Calculated properties

## monoclinic Cu4CdGe2S7 in Cc, no. 9
r2SCAN meta-GGA results
shear elastic modulus: 33 GPa
Young's modulus: 86 GPa

## tetragonal Mg2SeS in P-4m2, no. 115
r2SCAN+rVV10 results
E_f: -1.5 eV/atom

## cubic In3AlP4 in P-43m, no. 215
r2SCAN+rVV10 results
mean atomic volume: 24 Å³ per atom

## cubic AgInCr4S8 in F-43m, no. 216
HSE06 hybrid DFT results
calculated band gap: 1.3 eV

## hexagonal CaCu2Al3 in P6/mmm, no. 191, neutral Cu vacancy
r2SCAN with the RPA's correction results
vacancy formation energy for the most electronegative species with RPA correction: 0.75 eV

## orthorhombic La2MgO4 in Cmce, no. 64
DD-RSH-CAM with spin-orbit coupling results
calculated band gap: 5.9 eV

## α-Hf2O(PO4)2 in C2/m
r2SCAN+rVV10 results
ρ: 5.61 g/cm3
formation energy with respect to competing phases: -27 meV/atom
cohesive energy per atom: 6.70 eV/atom

## monoclinic Co2ZnB in C2/m, no. 12
r2SCAN+rVV10 results
E_f: -0.1 eV/atom

## HfGeO4 in I41/a, compare: mixture
DFT (PBEsol) results
GGA-PBEsol atomic volume: 10.29 Å³ per atom
energy of formation ΔEf (GGA-PBEsol): -2.665 eV/atom
measured: volume 10.34 Å³/atom (diffraction)

## triclinic Cd2V2O7 in P-1, no. 2
r2SCAN meta-GGA results
magnetic moment: 0.0 μB per atom

## orthorhombic Sr2Ta2O7 in Cmcm, no. 63
G₀W₀@r2SCAN results
calculated electronic energy gap Eg in the G0W0 approximation: 5.05 eV
measured: band gap 4.5 eV

## tetragonal GaAlN2 in I-42d, no. 122
r2SCAN+rVV10 results
B0: 206 GPa

## AgBi5S8 in F-43m
HSE06 hybrid DFT results
calculated Eg^dir: 2.22 eV
calculated band gap in the presence of spin-orbit coupling: 1.48 eV

## ZrMoCr in Imma
r2SCAN meta-GGA results
B0: 148 GPa

## SmTiPt6 in P4/mmm, (112) surface
r2SCAN meta-GGA results
E_surf: 1.8 J m⁻²

## orthorhombic PtGe2 in Pnnm, no. 58
r2SCAN meta-GGA results
minimum site-exchange energy of two unlike atoms: 2.20 eV